Computed values

Ag₃PdZn (Cm, monoclinic) was studied in PET-MAD-S 1.6 (machine-learned potential), where its E_f equals -0.10 eV/atom.

AlRu₂Nb (Fm-3m, cubic) was studied in LDA, where its density of states N(E) averaged over approximately E_F ± 0.4 eV equals 0.129 states/eV per atom.

Within r²SCAN, Sn₂CdPbSe₄ (P2, monoclinic) (remark: doubtful: it includes the strain energy of another functional's geometry) is found to have an E_f of -0.51 eV/atom.

Within SevenNet-l3i5 (machine-learned potential), Fe₆UGe₆ (P6/mmm, hexagonal) is found to have a shear modulus (VRH average) of 43.67 GPa, a Young's modulus (Voigt–Reuss–Hill average) of 119.3 GPa, an elastic stiffness coefficient c11 of 200.1 GPa, an elastic stiffness coefficient c12 of 123.1 GPa, an elastic stiffness coefficient c13 of 94.76 GPa and an elastic stiffness coefficient c33 of 319.1 GPa.

Ge₂N₂O (Imm2, orthorhombic) (+2% equibiaxial strain in (100), other strain components zero) was studied in HSE06@PBE, where its calculated energy band gap equals 3.87 eV.

SnGaZnSb₃ (Imm2, orthorhombic) was studied in LDA, where its E_f equals 0.03 eV/atom.

PbRuLa₃ (Pm-3m, cubic) was studied in SCAN, where its density of states N(E) averaged over approximately E_F ± 0.2 eV equals 0.532 states/eV per atom.

Within MACE-MPA-0+D3(BJ) (machine-learned potential), C6H12N3OP (R3m) is found to have an E_f of -0.30 eV/atom.

Within HSE12s, C₆H₁₈F₂N₂Pd (C2/m, monoclinic) is found to have a calculated energy band gap of 4.92 eV.

TlLuTe2 (P63/mmc) was studied in HSE, where its calculated energy band gap equals 0.88 eV.

Na₃TeF (Pm-3m, cubic) (+1.5% isotropic strain within the (001) plane) was studied in DSH, where its calculated energy band gap equals 3.74 eV.

Cu₄As₆N₁₂O (I-43m, cubic) (pressurized to 12 GPa) was studied in PBEsol+DMFT, where its largest screened d-shell local moment in the paramagnetic phase equals 0.895 μB and its maximum equal-time d-shell moment equals 0.963 μB.

AgAcSO₆ (P312, trigonal) was studied in r²SCAN, where its density of states N(E) averaged over approximately E_F ± 0.2 eV equals 0.876 states/eV per atom.

Within LDA, Ru₃IrZr₂ (R-3m, rhombohedral) (-0.75% isotropic strain within the (0001) plane) (remark: doubtful: the average over energy may be far from the value at the Fermi level itself, and can even change the other way) is found to have a density of states N(E) averaged over approximately E_F ± 0.2 eV of 1.103 states/eV per atom.

Within TM, CsIBr₆ (P-1, triclinic) (initial symmetry P-1) is found to have a V/N of 37.1 Å3/atom.

CoCuCl₃I (P1, triclinic) was studied in PET-OMat-S (machine-learned potential), where its bulk elastic modulus equals 6 GPa.

fcc xenon was studied in rVV10, where its V/N equals 54.3 Å3/atom.

Within LDA, an isolated sheet of ZrSnS₂Se₂ (at the lattice parameters of SnGeS₂Se₂) (remark: doubtful) is found to have an electron work function of 5.95 eV.

Within LDA, HgCdSTe (P3m1, trigonal) is found to have a V/N of 29.0 Å3/atom.

YAlCl6 (C2) (+2% biaxial strain in the (001) plane) was studied in r²SCAN+D3(BJ) (remark: doubtful: two programs disagree under rev-vdW-DF2), where its conduction-band effective mass equals 1.49 m₀.

Nb2NiPt (P2/m) (-0.75% biaxial strain in the (001) plane) was studied in r²SCAN, where its distance from niobium to the furthest atom in its first coordination sphere equals 3.006 Å and its ε_zz (z normal to the (001) plane) equals 0.651 %.

PdCu4 (Immm) was studied in AM05 (remark: doubtful: it includes the strain energy of another functional's geometry), where its E_f equals -0.05 eV/atom.

Ti₂Si (I4/mcm, tetragonal) (at the lattice parameters of V₂Si) was studied in vdW-DF-cx, where its density of states N(E) averaged over approximately E_F ± 0.2 eV equals 0.480 states/eV per atom.

Within PET-MAD-S 1.6+D3(BJ) (machine-learned potential), C₆H₉N₃Te₂ (P2₁, monoclinic) is found to have a lowest q = 0 optical phonon frequency ν_opt (minus sign if imaginary) of 35.04 1/cm.

V₅Ta₄ (I4/mmm, tetragonal) (at the lattice parameters of Ta₄Nb₅) was studied in SG4, where its density of states N(E) averaged over approximately E_F ± 0.2 eV equals 1.873 states/eV per atom.

C₂₀H₈S₂ (P2₁/c, monoclinic) (pressurized to 3 GPa) was studied in r²SCAN+D3(BJ), where its unit cell dimension b equals 3.682 Å, its c equals 17.57 Å, its mass per unit volume equals 1.887 g/cm^3, its average nearest-neighbor distance equals 1.247 Å, its distance from hydrogen to the closest atom in its first coordination shell equals 1.077 Å and its distance from hydrogen to the furthest atom in its first coordination sphere equals 1.083 Å. Experimentally, C20H8S2 (P21/c) has a = 9.659, b = 4.373 Å (single crystal, 173 K, single-crystal X-ray diffraction, on the paper's own axes).

Within GGA-PBEsol, FeSbSe (P2₁/c, monoclinic) is found to have a hole effective mass m_h* harmonically averaged over directions of 0.772 m₀.

Al₇Ir₂Ca (I4/mmm, tetragonal) was studied in GGA-PBEsol, where its E_f equals -0.51 eV/atom.

HgBe₃Te₄ (P-43m, cubic) was studied in SCAN, where its calculated direct band gap equals 1.072 eV.

Na₆Cs₃SbAs₂O₁₂ (I222, orthorhombic) was studied in GGA-PBEsol, where its calculated energy band gap equals 2.80 eV.

Within r²SCAN, MgCd4Zn3S8 (P3m1) (+1.6% uniaxial strain along [0001]) is found to have a lattice parameter a of 3.977 Å, a c of 26.82 Å, a mass per unit volume of 4.189 g/cm^3, an average nearest-neighbor distance of 2.425 Å, a distance from magnesium to the closest atom in its first coordination shell of 2.440 Å and a distance from magnesium to the furthest atom in its first coordination sphere of 2.460 Å.

Within GGA-PBEsol, Ag₂B₂S₂TeSe (C2, monoclinic) is found to have a low-frequency dielectric constant of 13.0.